First-principles data

HSE run on BN (boron nitride) [#187], sheet, 3 layers finished: electron affinity = 0.8 eV; vs measured: BN (cubic, F-43m): electron affinity -0.3 eV
LDA run on B1 lead monosulfide(001) slab, 12.0 Å film finished: electron affinity = 3.6 eV; vs measured: PbS (Fm-3m): electron affinity 4.6 eV (300 K)
rSCAN run on GeAsSe, neutral Se-on-Ge antisite (site 1 of 2) in a sheet, 24-atom cell (remark: doubtful) finished: electron affinity = 4.3 eV
GGA-PBE run on AgP2 (silver diphosphide) [#14], (001) face, 10.9 Å film finished: electron affinity = 5.0 eV
GGA-PBEsol run on MgBi2TiO6 [R-3], (11-20) surface, 8.5 Å film finished: electron affinity = 3.9 eV
GGA-PBEsol run on SnGeSeTe(010) slab [#8], 10.4 Å film finished: electron affinity = 4.1 eV
GGA-PBEsol run on Pb2SnSe3 [I4/mmm], (100) surface, 4.3 Å film finished: electron affinity = 3.6 eV
GGA-PBE run on SnGeO4 [I41md], (110) surface, 4.6 Å film finished: electron affinity = 6.2 eV
HSE06@PBE run on ZB indium monophosphide(110) slab, 4.2 Å film finished: electron affinity = 3.4 eV; vs measured: electron affinity 4.4 eV ((110) face, derived from the photoelectric threshold)
HSE06@PBE run on MgS (magnesium monosulfide) [#186], (10-10) face, 7.0 Å film finished: electron affinity = 3.6 eV
HSE06@PBE run on gamma-TeO2 [P212121], (001) surface, 13.2 Å film finished: electron affinity = 3.6 eV
r²SCAN run on lonsdaleite (carbon) [#194], (10-11) face, 16.4 Å film, hydrogen-capped finished: electron affinity = 0.4 eV
revPBE run on In3P2As [Imm2], (100) surface, 8.3 Å film finished: electron affinity = 3.7 eV
LDA+U run on O1-nickel(IV) oxide, sheet, 1 layer finished: electron affinity = 7.2 eV
HSE06@PBE run on Re3Se4Cl [#2], sheet, 1 layer finished: electron affinity = 4.9 eV
SCAN run on NbNO [I41md], (100) surface, 7.8 Å film finished: electron affinity = 4.8 eV